Simulation summary

* CsKIn2O2 (Cm, no. 8): MACE-MPA-0 (machine-learned potential) Voigt–Reuss–Hill shear modulus 7.86 GPa, polycrystalline Young's modulus (Hill) 19.93 GPa, Voigt-Reuss-Hill Poisson ratio ν_VRH 0.268, longitudinal wave velocity of the polycrystalline aggregate 2.389 km/s, S-wave velocity of the polycrystalline material 1.344 km/s, Debye temperature derived from elastic moduli 147.3 K
* GdRu2GeC (Cmcm, no. 63): PET-OMat-S (machine-learned potential) wavenumber of the lowest-lying optical phonon at the Brillouin zone centre (negative if imaginary) 88.89 cm⁻¹
* Zr2BAs (Cmcm, no. 63): MS1 mean density of states in a window of roughly ±0.2 eV centred on EF 0.378 states/eV per atom
* CaPAsO6 (P312, no. 149), using the CaSbAsO6 cell parameters: HSE average distance from each atom to its closest neighbor 1.873 Å, ⟨dNN⟩ (P site, 6-fold coordination) 1.775 Å
* NaHg2GaS4 (I-42m), +2.25% biaxial strain in the (001) plane, other dimensions held: GGA-PBEsol me* 0.10 m_0
* delafossite silver gallium oxide (R-3m, no. 166), -0.8% uniaxial deformation along [0001]: LDA strain-induced change in total energy 1.245 meV atom⁻¹, uniaxial normal stress (compression negative) -3.586 GPa
* Pt2NbGe2 (I4/mmm): rev-vdW-DF2 (remark: doubtful: it includes the strain energy of another functional's geometry) E_form -0.07 eV/atom
* Cu6Fe2SnS8 (P-4m2), -1.5% biaxial strain in the (001) plane: HSE (remark: not the ground state) maximum site-projected spin moment 3.563 Bohr magnetons
* carbon dioxide (CO2) (Pbcn, no. 60), under biaxial strain of -1.5% in the (100) plane: HSE06+D3 cell length a 4.918 Å, lattice parameter b 6.323 Å, lattice constant c 5.848 Å, mass per unit volume 1.607 g/cm3, average distance from each atom to its closest neighbor 1.162 Å, distance from carbon to the closest atom in its first coordination shell 1.162 Å [experimental value: unstrained CO2 (dry ice, Pa-3): density = 1560 kg/m³]
* Y5Mo2O12 (C2/m, no. 12): r²SCAN cell length a 12.26 Å, lattice parameter b 5.716 Å, lattice constant c 7.517 Å, mass per unit volume 5.492 g/cm3, average distance from each atom to its closest neighbor 2.110 Å, interaxial angle β in the conventional cell 108.1 degrees [experimental value: a = 12.238, b = 5.718, c = 7.484 Å (single crystal, single-crystal X-ray diffraction, on the paper's own axes)]
* Mo3Ag (Pm-3n): LDA mean density of states in a window of roughly ±0.2 eV centred on EF 0.810 states/eV per atom
* C6N6O3 (P2_1, no. 4): r2SCANh calculated band gap Eg 3.61 eV
* Y2Ru3Au (R-3m, no. 166): GGA-PBEsol cell volume per atom 17.8 Å3/atom
* In3Al4AsBi6 (R3m, no. 160), +0.8% uniaxial deformation along [0001]: r²SCAN strain-induced change in total energy 0.491 meV atom⁻¹, uniaxial normal stress (compression negative) 0.597 GPa
* Ca2W2N5 (C2/m, no. 12): vdW-DF-cx mean density of states in a window of roughly ±0.2 eV centred on EF 0.181 states/eV per atom
* SrCoCuZn (R3m, no. 160): GGA-PBEsol wavenumber of the lowest-lying optical phonon at the Brillouin zone centre (negative if imaginary) 66.69 cm⁻¹
* Mn2Fe3Pd2 (I4mm): PET-OMat-S (machine-learned potential) bulk modulus 138 GPa
* MgIn2SnN4 (I-42m): HSE cell volume per atom 14.7 Å3/atom
* Y3ScO6 (R-3), at 4 GPa: HSE relative change in volume ΔV/V0 -2.400 %
* MoCo3Si4 (R3, no. 146): GGA-PBEsol E_form -0.52 eV/atom
* Nb4W2CoCu (R-3m, no. 166): GGA-PBEsol single-crystal elastic constant C13 154.4 GPa, single-crystal elastic constant C33 335.5 GPa, single-crystal elastic constant C44 65.49 GPa, maximum site-projected spin moment 0.985 Bohr magnetons, Voigt-Reuss-Hill Poisson ratio ν_VRH 0.353, longitudinal wave velocity of the polycrystalline aggregate 5.195 km/s
* MgV2O5 (Cmcm, no. 63): SevenNet-l3i5 (machine-learned potential) cell volume per atom 13.3 Å3/atom
* Ba2CaB6O12 (R-3, no. 148): r²SCAN onset of the high-absorption region (α ≥ 10/μm) 7.303 eV, reflectance at 589 nm 6.581 %, 589 nm refractive index 1.690, extinction coefficient at 589 nm 0.000, 193 nm refractive index 1.994, extinction coefficient at 193 nm 0.030
* Mo3IrPtAl3 (P3, no. 143), ordered P3 structure with 58% unlike-atom pairs: r2SCAN+rVV10 cell volume per atom 15.0 Å3/atom